Computed values

Q: What does GGA-PBEsol give for TaSiB$_2$ [#166]?
A: The frequency of the lowest Γ-point optical mode (negative values denote imaginary frequencies) is 145.2 cm⁻¹.

Task: estimate the PW91 result for HfMo2 [Fd-3m].
Answer: mean atomic volume 18.1 A^3/atom
When it is measured, the volume is 18.13 Å³/atom (diffraction).

Task: estimate the GGA-PBEsol result for ordered Sn$_{0.125}$Si$_{0.875}$ [#121].
Answer: mean atomic volume 21.5 A^3/atom

Q: What does GGA-PBEsol give for CaF2 [Fm-3m] (at 5 GPa)?
A: The frequency of the lowest Γ-point optical mode (negative values denote imaginary frequencies) is 289.7 cm⁻¹, the mean κ$_{lat}$ (T = 300 K) is 15.59 W m⁻¹ K⁻¹ and the directionally averaged lattice thermal conductivity at 300 K without isotope scattering is 15.72 W m⁻¹ K⁻¹.
Experiment gives CaF2 (Fm-3m) at ambient pressure a thermal conductivity of 10 W/(m K) (295 K).

Q: What does GGA-PBEsol give for ZrTaSi$_2$ [#166]?
A: The computed electronic band gap is 0.00 eV.

Task: estimate the AM05 result for AlBPSb [#156].
Answer: mean atomic volume 19.3 A^3/atom

Task: estimate the GGA-PBEsol result for B1 barium telluride.
Answer: Poisson's ratio ν$_H$ in the Hill approximation 0.263, aggregate compressional wave velocity V$_P$ 3.272 km s⁻¹, polycrystalline shear wave velocity 1.855 km s⁻¹ and θ$_D$ from the mean sound velocity 176.6 K

Task: estimate the GGA-PBEsol result for alpha-NiS [P63/mmc] (-2.4% uniaxial strain along [1-100], other dimensions held).
Answer: ρ(300 K) 37.8 uOhm cm

Q: What does r²SCAN give for Ti$_3$AlB [#221] (in the Ti$_3$AlC lattice)?
A: The dimensionless electron–phonon coupling λ$_{el}$-ph is 0.374 and the mean free path l$_e$ of conduction electrons at 300 K is 3.676 nm.

Task: estimate the r²SCAN result for antiperovskite La$_3$InN [#221].
Answer: ρ(300 K) 40.8 uOhm cm

Q: What does SevenNet-0 (machine-learned potential) give for InBN$_2$ [#115] ((110) plane strained biaxially by +1%)?
A: The mean atomic volume is 10.4 A^3/atom.

Q: What does r²SCAN give for C15 LaPt2 [Fd-3m]?
A: The mean atomic volume is 20.0 A^3/atom.
As measured, it has a volume of 19.58 Å³/atom (diffraction).

Task: estimate the RPBE result for O3-lithium cobalt oxide ((0001) plane strained biaxially by -1.5%).
Answer: E(ε) − E(0) 4.509 meV per atom and average in-plane normal stress (+ tensile, − compressive) -5.906 GPa

Q: What does GGA-PBEsol give for half-Heusler ScNiSb (at a pressure of 2.5 GPa) (remark: doubtful: the gap is so narrow that the bands may be inverted)?
A: The electron band mass is 0.79 mₑ.

Q: What does GGA-PBEsol give for rock-salt sodium chloride ((001) plane strained biaxially by -0.75%)?
A: The mean atomic volume is 21.6 A^3/atom.
Experimentally, unstrained NaCl (Fm-3m) has a volume of 22.43 Å³/atom (diffraction).

Q: What does HSE06@PBE give for chalcopyrite NaPN2 [I-42d] (+1.5% biaxial strain in the (001) plane)?
A: The computed lowest direct bandgap is 6.266 eV.